SbInSe<sub>2</sub>Te, free-standing 2D crystal, +0.5% biaxial strain in its plane | PET-OMAD-S (machine-learned potential) (remark: without LO-TO splitting) | top optical phonon: 190 cm-1
SnCdSSe [R3m], on the lattice of SnGeSSe | DFT (LDA) (remark: without LO-TO splitting) | top optical phonon: 195 cm-1
Bi<sub>2</sub>Co<sub>3</sub>Cr<sub>3</sub> [P-6m2, No. 187] | MACE-MPA-0 (machine-learned potential) (remark: without LO-TO splitting) | top optical phonon: 260 cm-1
La<sub>2</sub>ZnP<sub>2</sub>Te [P-6m2, No. 187], +0.75% biaxial strain in the (0001) plane | DFT (PBE) (remark: without LO-TO splitting) | top optical phonon: 416 cm-1
beta-tin, +2% biaxial strain in the (001) plane, other dimensions held | GFN1-xTB (tight binding) (remark: without LO-TO splitting) | top optical phonon: 192 cm-1; vs observed: unstrained Sn (beta-Sn, body-centred tetragonal, I41/amd): highest zone-centre phonon = 125.1 cm⁻¹ (300 K, Raman scattering)
B<sub>2</sub>NP [P3m1, No. 156] | PET-OMat-S (machine-learned potential) (remark: without LO-TO splitting) | top optical phonon: 960 cm-1
zinc-blende cadmium selenide, +3% uniaxial strain along [001] | revPBE+D3(BJ) (remark: without LO-TO splitting) | top optical phonon: 174 cm-1; vs observed: unstrained CdSe (zincblende, F-43m): zone-centre TO phonon = 169 cm⁻¹ (300 K)
strontium diazenide [I4/mmm, No. 139] | DFT (PBEsol) (remark: without LO-TO splitting) | top optical phonon: 1566 cm-1
silica [Imma, No. 74], +1.6% biaxial strain in the (100) plane, other dimensions held | CHGNet 0.3.0 (machine-learned potential) (remark: without LO-TO splitting) | top optical phonon: 1147 cm-1; vs observed: unstrained SiO2 (P42/mnm): highest zone-centre phonon = 966.2 cm⁻¹ (Raman)
Ta<sub>2</sub>CSi [R-3m, No. 166] | PET-MAD-S 1.6 (machine-learned potential) (remark: without LO-TO splitting) | top optical phonon: 636 cm-1
ordered TiSi<sub>0.5</sub>Ge<sub>0.5</sub> [P-6m2, No. 187], -2.4% biaxial strain in the (0001) plane, other dimensions held | DFT (r2SCAN) (remark: without LO-TO splitting) | top optical phonon: 426 cm-1
WTaSi<sub>4</sub> [Cmmm, No. 65], -1.5% uniaxial strain along [001] | PET-MAD-S 1.6 (machine-learned potential) (remark: without LO-TO splitting) | top optical phonon: 388 cm-1